DFT results

At the BLYP level, Sr9PN5 in Cm shows a mean electron effective mass of 0.26 m_e.
At the EAM (force field) level, TiAu5 in Cmmm (at p = 20 GPa) shows a lowest optical phonon at the zone centre (negative if imaginary) of 87.88 cm⁻¹.
According to optB88-vdW, Sc2PbSnO6 in R3 (+1% biaxial strain in the (0001) plane) has a volume of 13 Å³/atom.
According to PET-OMAD-S (machine-learned potential), Pb3S2Br2 in C2/m has a volume of 32 Å³/atom.
At the rVV10 level, TaWMo2S8 in P3m1 (on the lattice of TaWV2S8) shows a lowest optical phonon at the zone centre (negative if imaginary) of 18.35 cm⁻¹.
At the PET-MAD-S 1.6 (machine-learned potential) level, YScW10 in C2/m shows a shear modulus (Hill average) of 108.7 GPa, a Young's modulus (Hill average) of 277.3 GPa, a highest zone-centre vibration of the computed cell of 291.8 cm⁻¹, an energy of mixing from ScW5 and YW5 in the Cmmm structure of 4.181 meV/atom, a Poisson's ratio (Hill average) of 0.276 and a longitudinal speed of sound in a polycrystal of 4.662 km/s.
At the HSE level, Pb3S2Se in P4/mmm shows a calculated smallest direct gap of 0.752 eV and a hole mass (harmonic mean over directions) of 0.136 m_e.
According to GGA-PBEsol, BaCdCu2Zn in I-4m2 (remark: doubtful: it relaxed to a cell whose proportions differ from the given one's by over 8%) has a formation energy of 0.0 eV/atom.
According to GGA-PBEsol, cubic zirconium(IV) oxide in Fm-3m has a volume of 11 Å³/atom. In experiments on ZrO2 (Fm-3m), the volume is 10.99 Å³/atom (diffraction).
At the MS2 level, molybdenum mononitride in P63/mmc (-0.75% [0001] uniaxial strain) shows a volume of 10 Å³/atom. In the lab, unstrained MoN (P63mc) shows a volume of 10.01 Å³/atom (diffraction).
At the AM05 level, Si5C4Ge in I-4m2 shows a calculated band gap of 0.0 eV.
According to r²SCAN, W2IrPt in Cmmm has a volume of 15 Å³/atom.